Calculated properties

formula & symmetry & system & theory & remark & result & experimental value \\
\hline
Ca$_2$PI & R$\bar{3}$m & - & DFT (PBEsol) & - & bulk modulus B$_0$ 37 GPa & - \\
ordered HgSe$_{0.5}$Te$_{0.5}$ & R3m & - & PET-OMAD-S (machine-learned potential) & - & V/N 31.7 Å³ per atom & - \\
CaGaGeH & P3m1 & - & HSE06@PBE & - & calculated bandgap energy 0.90 eV & - \\
PtGe & P63/mmc & - & DFT (PBEsol) & - & N(E) within ~0.2 eV of E$_F$ 0.437 states/eV per atom; Fermi-surface average of v$_F$ 7.828 10⁵ m/s; polarization-averaged intraband plasma energy 7.420 eV; in-plane Drude plasma frequency 7.843 eV; Drude ħω_p (c-axis component) 6.492 eV; mean ρ$_0$ × λ over crystal directions 8.359 10⁻¹⁶ Ω m² & - \\
WC-type molybdenum monocarbide & - & - & DFT (PBEsol) & - & phonon-limited in-plane resistivity ρ$_{ab}$ at 300 K 7.248 μΩ-cm; 300 K lattice-scattering resistivity along c 8.655 μΩ-cm; electron-phonon interaction constant lambda 0.174; electronic mean free path ℓ at 300 K 23.26 nm & MoC (hexagonal): resistivity = 50 μΩ cm; MoC (phase not stated): electron–phonon coupling constant = 0.67 \\
sphalerite (zinc sulfide) & - & (001) biaxial strain, ε = +0.8% & DFT (PBEsol) & - & V/N 19.3 Å³ per atom & unstrained ZnS (F-43m): volume = 19.78 Å³/atom (diffraction) \\
WVC & I-4m2 & - & DFT (PBEsol) & - & intrinsic resistivity at 300 K 43.0 μΩ-cm & - \\
SrPb$_3$Te$_4$ & Pm$\bar{3}$m & - & HSE06 hybrid DFT & - & calculated bandgap energy 1.28 eV & - \\
AgZnN & F$\bar{4}$3m & - & r2SCAN meta-GGA & - & N(E) within ~0.2 eV of E$_F$ 0.161 states/eV per atom; Fermi-surface average of v$_F$ 2.584 10⁵ m/s & - \\
ordered Mg$_{0.5}$Zn$_{0.5}$O & P$\bar{6}$m2 & (0001) biaxial strain, ε = +1% & rigid-ion Morse (force field) & - & V/N 11.2 Å³ per atom & - \\
PbSb2O6-type calcium metaantimonate & P$\bar{3}$1m & - & DFT (PBEsol) & - & V/N 13.4 Å³ per atom & volume = 13.27 Å³/atom (294 K, diffraction) \\
MgPb3Se4 & Pm-3m & - & PET-OMAD-S (machine-learned potential) & - & Hill shear modulus 25.55 GPa; modulus of elasticity (Hill average) 65.65 GPa; maximum phonon frequency at Γ (simulation cell) 102.9 1/cm; isotropic Poisson ratio (VRH) 0.285; polycrystalline P-wave velocity 3.377 km s⁻¹; transverse sound velocity v$_t$ of the polycrystalline aggregate 1.852 km s⁻¹ & - \\
Cu3Au-type ScPt$_3$ & - & - & DFT (PBEsol) & without LO-TO splitting & maximum zone-center phonon frequency (no LO-TO splitting) 236 1/cm & - \\
α-LiAlO2 & R-3m & -4.5% uniaxial strain along [0001], other dimensions held & rigid-ion Morse (force field) & without LO-TO splitting & maximum zone-center phonon frequency (no LO-TO splitting) 893 1/cm & - \\
Ti$_3$Ta$_3$Al$_2$ & R32 & - & r2SCAN meta-GGA & - & calculated bandgap energy 0.00 eV & - \\
rock-salt LiCl & Fm-3m & - & DFT (PBE) & - & V/N 17.1 Å³ per atom & volume = 17.00 Å³/atom (diffraction) \\
TaMoN$_2$ & P$\bar{6}$m2 & - & PET-OMAD-S (machine-learned potential) & - & bulk modulus B$_0$ 335 GPa & - \\
ScAl2N3 & I-4m2 & on the lattice of GaAl2N3 & DFT (PBE) & - & hole conductivity effective mass (directional harmonic mean) 1.702 m_e & - \\
LaCuSe$_2$ & R$\bar{3}$m & - & DFT (PBEsol) & - & calculated bandgap energy 1.88 eV & - \\
TiSi$_3$C$_4$ & P$\bar{4}$m2 & - & DFT (PBE) & - & V/N 11.2 Å³ per atom & - \\
fcc silver & - & at a pressure of 5 GPa & PBE+D3(BJ) & - & calculated bandgap energy 0.00 eV & Ag (Fm-3m) at ambient pressure: band gap = 0 eV (a metal, no gap) \\
Ba2AlGaSi2H2 & Cm, #8 & - & HSE06@PBE & - & calculated bandgap energy 0.96 eV & - \\
La$_4$P$_3$Te & Pm$\bar{3}$m & - & DFT (PBEsol) & - & polycrystalline P-wave velocity 4.817 km s⁻¹; transverse sound velocity v$_t$ of the polycrystalline aggregate 2.740 km s⁻¹; elastic Debye temperature θ$_D$ 297.8 K & - \\
defect chalcopyrite HgAl$_2$Te$_4$ & - & - & DFT (PBEsol) & - & density 5.728 g/cm^3; mean nearest-neighbour distance 2.663 angstrom; unit-cell edge length a 6.129 angstrom; lattice parameter c 11.80 angstrom; average of the 4 shortest interatomic distances from the Al site 2.639 angstrom & density = 5.81 g/cm³ (defect chalcopyrite (uncertain)), a = 6.004, c = 12.11 Å (defect chalcopyrite (uncertain), 298 K) \\